DFT results

| formula | symmetry | case | functional | remark | result | measured |
|---|---|---|---|---|---|---|
| TeS3 | Im-3m | (111) surface, 4.8 Å film | DFT (PBE) | - | calculated energy band gap 0.0 eV | - |
| Cd3 S5 Se3 Zn5 | #8 | - | mBJ | - | calculated energy band gap 2.5 eV | - |
| β-InSe | P63/mmc | Ge substituting for In, under -4.5% of biaxial strain in the (0001) plane, 1 in 16 | DFT-LDA | doubtful: the moment doesn't fit the electron count, so bands are partly filled on this k-mesh | total spin moment per cell 0.600 μB; largest atomic spin magnetic moment 0.139 μB | - |
| Ga2 In2 Se3 Te1 | #42 | - | DFT (PBEsol) | - | lattice parameter along the a axis 6.370 angstrom; length of lattice vector b 11.41 angstrom; c lattice constant 11.28 angstrom; ρ_calc 5.946 g/cc; avg. NN distance r_NN 2.652 angstrom; average nearest-neighbor distance around Te (CN = 2) 2.639 angstrom | - |
| Ge7 Si5 | #146 | neutral missing silicon atom (site 5 of 5), 24-atom host supercell, Ge-rich regime | PET-OMAD-S (machine-learned potential) | - | formation energy 2.5 eV | - |
| O4 Si1 Zr1 | #5 | gallium-for-silicon substitution, 25% Ga-doped | MS2 | - | calculated widest band gap in the vicinity of the Fermi level 2.841 eV; calculated gap between the highest occupied and lowest unoccupied levels 1.538 eV | undoped O4 Si1 Zr1 (I41/amd): band gap = 7.1 eV (estimate from synchrotron-excited luminescence spectra) |
| Hf2 O8 Si1 Sn1 | #119 | - | DFT (PBE) | doubtful: the cell and its end members may not have kept one structure | mixing energy relative to HfSiO4 and HfSnO4 in the I41/amd structure 33.06 meV/atom | - |
| TiMo4 | I4/m | - | PET-OMat-S (machine-learned potential) | - | ΔH_f -0.1 eV per atom | - |
| Al1 Ga4 In1 Sb6 | #156 | zinc-for-gallium substitution (site 4 of 4), sublattice concentration 1/12 | PET-OMAD-S (machine-learned potential) | - | substitution energy 0.4 eV | - |
| K2 O6 Sb1 Ta1 | #123 | nitrogen-for-oxygen substitution (next to 1 Sb and 1 Ta), 16.7% N-doped | optB88-vdW | doubtful: the cell's symmetry or starting geometry may have kept it from a lower structure | calculated gap between the highest occupied and lowest unoccupied levels 0.000 eV | - |
| Hf1 S3 Se1 Ta1 | #156 | - | PBE+D3(BJ) | - | lattice parameter along the a axis 3.495 angstrom; c lattice constant 11.70 angstrom | - |
| Si2CGe | P3m1 | - | DFT (PBEsol) | - | D(E) averaged from about 0.4 eV below to about 0.4 eV above E_F 0.193 states/eV per atom | - |